Tersoff (force field) run on hexagonal diamond Si in P63/mmc finished: modulus of rigidity (Hill average) = 51.96 GPa, isotropic Young's modulus in the Voigt–Reuss–Hill (VRH) scheme = 132.4 GPa, elastic stiffness constant C11 = 172.3 GPa, elastic stiffness constant C12 = 69.27 GPa, elastic stiffness constant C13 = 51.79 GPa, elastic stiffness constant C33 = 189.8 GPa [expt.: Si (Fd-3m): shear modulus 66.6 GPa (isotropic aggregate from single-crystal data), Young's modulus 160 GPa (298 K)]
GW (G0W0 from PBEsol) run on h-BN, -3% uniaxial strain along [11-20], other dimensions held finished: calculated minimum direct band gap = 5.281 eV [expt.: BN (hexagonal (layered), P63/mmc): smallest direct gap 6.42 eV (film, 300 K, photocurrent excitation spectroscopy)]
DFT-PBEsol run on cubic KLaHfNbO6 in #216, at 3 GPa finished: calculated band gap = 0.0 eV
DFT (LDA) run on Ir2Pd in I4/mmm finished: calculated band gap = 0.0 eV
DFT-PBE run on monoclinic Ti3SiSe8 in #12, -2.4% biaxial strain in the (100) plane finished: DOS near EF (about ±0.4 eV) = 0.333 states/eV per atom
MACE-MPA-0 (machine-learned potential) run on rhombohedral Cd2HfTiO6 in #146 finished: modulus of rigidity (Hill average) = 40.42 GPa, isotropic Young's modulus in the Voigt–Reuss–Hill (VRH) scheme = 108.1 GPa, elastic stiffness constant C11 = 209.4 GPa, elastic stiffness constant C12 = 116.7 GPa, elastic stiffness constant C13 = 57.68 GPa, elastic stiffness constant C33 = 150.1 GPa
MACE-MPA-0 (machine-learned potential) run on tetragonal Fe2Pt2Co3 in #139, -1.5% biaxial strain in the (100) plane finished: strain energy per atom = 7.086 meV/atom, average in-plane stress (tensile positive) = -5.966 GPa
DFT-PBE run on orthorhombic BaZrGa2Pb2 in #38 finished: mass per unit volume = 7.431 g/cm³, avg. NN distance rNN = 2.980 Å, unit-cell edge length a = 4.401 Å, lattice parameter b = 4.401 Å, lattice parameter c = 18.05 Å, Ba-site bond length averaged over the 12 nearest neighbours = 3.777 Å